First-principles data

Q: What does PET-OMAD-S (machine-learned potential) give for Hf2TaCo9 [R-3m] (+0.75% biaxial strain in the (0001) plane)?
A: The total energy per atom referenced to zero strain is 1.984 meV/atom and the ⟨σ∥⟩ (tension positive) is 3.442 GPa.

Q: What does LAK give for BaTa4C6 [P4/mmm] (on the lattice of BaTa4O6)?
A: The calculated band-gap energy is 0.00 eV.

Task: estimate the DFT (PBEsol) result for Hf3C2Sb [P63/mmc, #194].
Answer: volume per atom 15.3 Å³/atom

Q: What does DFT (PBEsol) give for Cr3Ni [Pm-3n, #223] (+1% biaxial strain in the (001) plane, other dimensions held)?
A: The R(589 nm) is 71.06 %, the refractive index at 589 nm is 3.317, the optical extinction coefficient at a wavelength of 589 nm is 5.216, the refractive index at 193 nm is 1.008 and the optical extinction coefficient at a wavelength of 193 nm is 2.221.

Q: What does mBEEF give for Pd7Pb [Fm-3m, #225]?
A: The volume per atom is 15.6 Å³/atom.

Task: estimate the r2SCAN meta-GGA result for LaNiIn [P-62m].
Answer: volume per atom 22.3 Å³/atom

Q: What does MACE-MPA-0 (machine-learned potential) give for IrCoSi4 [R-3m]?
A: The volume per atom is 14.3 Å³/atom.

Task: estimate the DFT-LDA result for Co2Ag3Ir3 [Amm2] (on the lattice of Co2Ag3Cu3).
Answer: total magnetic moment per atom 0.27 μB per atom

Task: estimate the HSE06 hybrid DFT result for Zr2Au4Ga3 [C2/m, #12].
Answer: volume per atom 18.2 Å³/atom

Task: estimate the DFT (PBEsol) result for RuAuP [F-43m, #216].
Answer: second-order elastic constant C44 33.35 GPa, ν_VRH 0.407, polycrystalline longitudinal sound velocity 4.654 km/s, polycrystalline shear wave velocity 1.841 km/s and Debye temperature from elastic constants 250.1 K

Q: What does PET-OMat-S (machine-learned potential) give for Ni5Ge [C2/m, #12] (+1% biaxial strain in the (100) plane)?
A: The total energy per atom referenced to zero strain is 2.206 meV/atom and the ⟨σ∥⟩ (tension positive) is 3.135 GPa.

Q: What does MS1 give for CrCo2PdN [P4/mmm, #123] (+2.4% uniaxial strain along [001])?
A: The total magnetic moment per atom is 1.26 μB per atom.

Task: estimate the MACE-MPA-0 (machine-learned potential) result for FeCo3Au3 [Cm, #8].
Answer: frequency of the lowest Γ-point optical mode (negative values denote imaginary frequencies) 62.35 cm-1

Q: What does HSE06 hybrid DFT give for stannous bromide [Pnma, #62]?
A: The calculated Eg^dir is 3.173 eV.
Experiment gives it a band gap of 3.5 eV (single crystal, 300 K, optical absorption).

Q: What does DFT (PBEsol) give for CsAg2Br3 [Cmcm, #63]?
A: The K0 is 12 GPa.

Q: What does PET-OMat-S (machine-learned potential) give for PdNiSn6 [P-1, #2]?
A: The volume per atom is 24.5 Å³/atom.

Q: What does HISS give for CaLaGdCu6 [P63/mmc]?
A: The DOS within ~0.4 eV of EF is 0.476 states/eV per atom, the spin polarisation in the vicinity of the Fermi level is 5.26 % and the highest spin moment of any atom is 7.239 μB.

Q: What does EV93 give for gadolinium stannate [C2/m, #12]?
A: The total magnetic moment per atom is 1.27 μB per atom.

Q: What does r²SCAN+D3(BJ) give for C6H7FO3 [P1, #1] (remark: doubtful)?
A: The directional harmonic mean hole mass ⟨1/mh*⟩⁻¹ is 8.361 m_e.

Task: estimate the rev-vdW-DF2 result for Pt5Sn2 [P4/mmm, #123].
Answer: calculated band-gap energy 0.00 eV

Task: estimate the PET-OMat-S (machine-learned potential) result for W2RuPt [P4/mmm, #123] (on the lattice of W2RuNi).
Answer: VRH shear modulus G 201.3 GPa, E_VRH 519.0 GPa, second-order elastic constant C11 553.4 GPa, second-order elastic constant C12 356.8 GPa, second-order elastic constant C13 299.2 GPa and second-order elastic constant C33 673.2 GPa

Q: What does PET-OMat-S (machine-learned potential) give for Ta7Ge [I4/mmm, #139]?
A: The frequency of the lowest Γ-point optical mode (negative values denote imaginary frequencies) is 60.75 cm-1.

Task: estimate the DFT (PBEsol) result for ZnNi5 [P6/mmm].
Answer: volume per atom 11.8 Å³/atom

Q: What does WC give for Fe2CoNi [P4/mmm, #123] (remark: doubtful: it includes the strain energy of another functional's geometry)?
A: The ΔEf is 0.04 eV per atom.